DFT results

Calculations on Ge2SSe3 (Cm, No. 8) with HISS+SOC yield a calculated band gap of 1.93 eV.
Calculations on SnTiO3 (P2_1/m, No. 11) with HSE06 yield a calculated band gap of 3.18 eV. When SnTiO3 (R-3) is measured, the band gap is 1.82 eV (powder, diffuse reflectance).
Calculations on WTaSi2C4 (P3m1) with HISS yield a calculated band gap of 0.00 eV.
With GGA-PBEsol, we obtain for zinc-blende ZnS ((110) biaxial strain, ε = +2%) a calculated band gap of 1.85 eV. Experimentally, unstrained ZnS (zincblende, F-43m) has a band gap of 3.85 eV (19 K, measured value quoted from literature).
Calculations on wurtzite magnesium monoxide with HSE06 yield a calculated band gap of 5.19 eV. As measured, MgO (cubic, Fm-3m) has a band gap of 7.5 eV.
With GAM, we obtain for AgInSe2O8 (C2/m) a calculated band gap of 1.45 eV.
Calculations on GeSi7 (Cm) (-2.4% biaxial strain in the (001) plane) with HSE06 yield a calculated band gap of 0.80 eV.
With HSE06, we obtain for YRh (P6_3/mmc, No. 194) a calculated band gap of 0.00 eV.
With HSE06, we obtain for LiAgIn2S4 (I-4, No. 82) a calculated band gap of 2.41 eV.
Calculations on alpha-quartz silicon(IV) oxide (P3_221, No. 154) (uniaxial [0001] strain of +1%) with SOGGA11-X yield a calculated band gap of 9.60 eV. As measured, unstrained SiO2 (α-quartz, P3121) has a band gap of 8.9 eV.
With r2SCAN+D4, we obtain for Hg4S3Se (Pmn2_1, No. 31) a calculated band gap of 0.00 eV.
Calculations on MgPbSSe (P-6m2, No. 187) with B1WC yield a calculated band gap of 1.32 eV.